1. YNi4B (P6/mmm), +2.4% biaxial strain in the (10-10) plane: r2SCAN meta-GGA electronic density of states near the Fermi level (within about 0.4 eV) 0.580 states/eV per atom, E(ε) − E(0) 13.47 meV atom⁻¹, mean biaxial stress (tension positive) 7.086 GPa
2. ordered Si₀.₅Sn₀.₅ (F4̄3m): WC calculated energy band gap 0.46 eV
3. TlCl (Fm-3m): DFT (PBE) density 5.731 g/cc, average nearest-neighbour interatomic distance 3.263 angstrom, a-axis length 6.526 angstrom, Tl-site bond length averaged over the 6 nearest neighbours 3.263 angstrom; vs measured: density = 6.37 g/cm³ (NaCl structure); TlCl (Fm-3m): a = 6.3 Å (film)
4. ordered Zr₀.₅Ti₀.₅N (P6̄m2), +1.5% isotropic strain within the (0001) plane: DFT (PBEsol) electronic density of states near the Fermi level (within about 0.2 eV) 0.262 states/eV per atom, E(ε) − E(0) 8.539 meV atom⁻¹, mean biaxial stress (tension positive) 8.937 GPa
5. ScZn (Pm3̄m), same cell size and shape as ZnEr: DFT (PBE) electronic density of states near the Fermi level (within about 0.2 eV) 1.071 states/eV per atom, Fermi velocity averaged over the Fermi surface 3.330 10⁵ m/s
6. Bi₂Ca₂Ba (P3̄m1): PET-OMat-S (machine-learned potential) bulk elastic modulus 26 GPa
7. ordered W₀.₂₅Mo₀.₇₅STe (Pm), +1.5% isotropic strain within the (001) plane: DFT-LDA electronic density of states near the Fermi level (within about 0.4 eV) 0.374 states/eV per atom
8. HfTi₂BaO₆ (P4/mmm): optB88-vdW electronic density of states near the Fermi level (within about 0.2 eV) 0.463 states/eV per atom
9. SiGe (Imm2), on the lattice of SiSn: MACE-MPA-0 (machine-learned potential) bulk elastic modulus 27 GPa
10. MgLa₄OS₆ (P6₃mc), uniaxially strained by +3% along [0001]: r2SCAN meta-GGA calculated energy band gap 3.11 eV
11. Ga₄AlYN₆ (Cm): DFT (PBEsol) conduction-band effective mass 0.23 m_e
12. MnNbO4 (I-4m2): DFT (PBE) a-axis length 3.925 angstrom, c 9.623 angstrom, density 4.746 g/cc, average nearest-neighbour interatomic distance 1.998 angstrom; vs measured: MnNbO4 (rutile, P42/mnm): density = 5.02 g/cm³ (293 K, pycnometry)
13. SnCd3Zn3Se7 (R3m): DFT (PBEsol) density 5.419 g/cc, average nearest-neighbour interatomic distance 2.529 angstrom, a-axis length 4.133 angstrom, c 74.87 angstrom, Sn-site bond length averaged over the 4 nearest neighbours 2.869 angstrom
14. wurtzite ZnS (P63mc), -3.6% biaxial strain in the (11-20) plane, other dimensions held: PBE+D3 E(ε) − E(0) 30.20 meV atom⁻¹, mean biaxial stress (tension positive) -7.410 GPa
15. Na2ZnBr4 (Pnma), -2.25% biaxial strain in the (001) plane: HSE06@PBE calculated energy band gap 4.98 eV
16. AgLi₂Sb (Cmcm), +2.4% isotropic strain within the (001) plane: r2SCAN meta-GGA cell volume per atom 21.5 Å^3/atom; vs measured: unstrained AgLi2Sb (F-43m): volume = 17.83 Å³/atom (diffraction)
17. PtGe₂Te₃ (Immm): vdW-DF-cx enthalpy of formation -0.07 eV/atom
18. InB₂N₃ (Cmcm): SevenNet-0 (machine-learned potential) (remark: doubtful: it includes the strain energy of another functional's geometry) enthalpy of formation -0.42 eV/atom
19. Zr2Se3Te, sheet: HSE06 hybrid DFT calculated energy band gap 0.88 eV
20. Pb2BiNbO6 (Pmm2): mBJ calculated energy band gap 2.23 eV
21. Co₉MoTa₂ (R3̄m): DFT (PBE) (remark: doubtful: it includes the strain energy of another functional's geometry) enthalpy of formation -0.12 eV/atom
22. NbW₂C₃ (P3̄m1): MACE-MPA-0 (machine-learned potential) (remark: without LO-TO splitting) highest phonon wavenumber at q = 0 (without LO–TO splitting) 522 cm-1
23. AlCuTi₂ (Pmmm): MACE-MPA-0 (machine-learned potential) bulk elastic modulus 116 GPa
24. RuNi5Cu2Al8 (Cmmm): DFT (PBEsol) enthalpy of formation -0.57 eV/atom